Simulation summary

* tetragonal YSc2AlN4 (space group I4/mmm, No. 139): r2SCAN volume 11.6 Å³/atom
* tetragonal Cu2InGaSe4 (space group I-4, No. 82), biaxial ε_∥ = -3%, (001) plane: CHGNet 0.3.0 (machine-learned potential) volume 23.7 Å³/atom
* monoclinic Lu4AlNbO10 (space group Cc, No. 9), biaxial ε_∥ = -3.6%, (100) plane: PBE volume 13.8 Å³/atom
* α-Ti (space group P63/mmc, No. 194), biaxial ε_∥ = -1%, (0001) plane: MACE-MPA-0 (machine-learned potential) volume 17.1 Å³/atom; vs lab value: unstrained Ti (P63/mmc): volume 17.66 Å³/atom (diffraction)
* Li2TiO3 (space group C2/c): rigid-ion Morse (force field) volume 8.9 Å³/atom
* rhombohedral MnSe (space group R-3m, No. 166), biaxial ε_∥ = -1.5%, (0001) plane: PET-OMat-S (machine-learned potential) volume 19.5 Å³/atom; vs lab value: unstrained MnSe (P63mc): volume 24.70 Å³/atom (diffraction)
* hexagonal Ta2NbN3 (space group P-6, No. 174), biaxial ε_∥ = -0.5%, (10-10) plane: PET-OMAD-S (machine-learned potential) volume 11.2 Å³/atom
* hexagonal BaMnO3 (space group P63mc, No. 186): MACE-MPA-0 (machine-learned potential) (remark: not the ground state) volume 14.6 Å³/atom; vs lab value: BaMnO3 (P63/mmc): volume 13.03 Å³/atom (diffraction)
* orthorhombic Co2PtPd (space group Pmmm, No. 47), biaxial ε_∥ = +1.5%, (001) plane: PET-OMat-S (machine-learned potential) volume 13.7 Å³/atom
* GaAl2B3N6 (space group P3m1): LAK volume 8.5 Å³/atom
* monoclinic Li2N2S3O3 (space group C2, No. 5), uniaxial strain ε = +1% along [100]: LDA volume 12.6 Å³/atom
* TaNb5C6 (space group P-6), +1% biaxial strain in the (0001) plane: PBEsol volume 12.1 Å³/atom
* cubic Rh (space group Fm-3m, No. 225), at p = 5 GPa: MEAM (force field) volume 13.5 Å³/atom; vs lab value: Rh (Fm-3m) at ambient pressure: volume 13.75 Å³/atom (diffraction)
* rhombohedral SnSi4C5 (space group R3m, No. 160), uniaxial strain ε = +1.5% along [11-20]: PBEsol volume 11.5 Å³/atom
* tetragonal Ti2Sb (space group I4/mmm, No. 139): MACE-MPA-0 (machine-learned potential) volume 18.6 Å³/atom
* rhombohedral GaBP2 (space group R3m, No. 160): r2SCAN volume 16.0 Å³/atom